DFT results

GaAlAsSb in P3m1, (11-20) surface, 4.2 Å film by WC => conduction band minimum below the vacuum level 3.67 eV
hexagonal ZnTiO3, (0001) surface, thickness t = 4.6 Å by WC => IP 6.02 eV
copper phosphide (CuP2) in P2_1/c, no. 14, (110) surface, thickness t = 10.6 Å by DFT (PBE) (remark: doubtful: it includes the strain energy of another functional's geometry) => surface energy per unit area 0.75 J/m2
TaWS2Se2 in P3m1, Nb substituting for Ta, 1 in 4 by PBE+D3(BJ) => DOS within ~0.4 eV of E_F 0.356 states/eV per atom
SrCaOsH6 in F-43m, (110) surface, 10.4 Å film by DFT (r2SCAN) => surface energy per unit area 0.80 J/m2
eitelite Na2MgC2O6, N_O center, sublattice concentration 1/24 by DFT (r2SCAN) => theoretical largest energy gap near the Fermi level 2.664 eV, theoretical HOMO-LUMO gap 2.428 eV
palladium indium phosphide (Pd5InP) in P4/mmm, no. 123 by DFT (PBE) => a 3.982 angstrom, c-axis length 7.021 angstrom; vs observed: a = 3.93, c = 6.927 Å (powder, Rietveld refinement)
tantalum titanium silicide (TaTi3Si4) in Fmmm, no. 69 by DFT (PBE) => mean separation ⟨d⟩ between tantalum and its 12 closest neighbors 2.785 angstrom
indium scandium nitride (InSc2N3) in P-3m1, no. 164, (10-10) surface, thickness t = 11.2 Å by DFT (PBE) => surface energy per unit area 2.61 J/m2
B2NP, thin film exposing the (11-20) face, ~7 Å thick, indexed on the ordered crystal's axes, outermost P replaced by Sb by HSE06@PBE => theoretical E_gap 1.23 eV
zirconium oxide (ZrO2) in Pnma, no. 62, (010) surface, thickness t = 6.0 Å by hybrid DFT (HSE06) => conduction band minimum below the vacuum level 2.20 eV; vs observed: ZrO2 (phase not stated): electron affinity = 2.5 eV
zirconium aluminum oxide (Zr10Al6O) in P-31m, no. 162 by DFT (PBE) => DOS within ~0.4 eV of E_F 0.877 states/eV per atom
RuIr2NiAl4 intermetallic in R-3m, no. 166 by PET-OMat-S (machine-learned potential) => ΔH_f -0.84 eV per atom
Sn4S7Se in Cm, sheet, 1 layer by PBE+D3 => cleavage energy 0.32 J/m2
PtNi3, (111) film, about 8 Å thick, with Fe for the outermost Pt by DFT (PBEsol) => magnetic moment per atom 0.94 Bohr magnetons per atom
Hf4Tl3 intermetallic in P6/mmm, no. 191 by DFT (LDA) (remark: doubtful: it includes the strain energy of another functional's geometry) => ΔH_f 0.06 eV per atom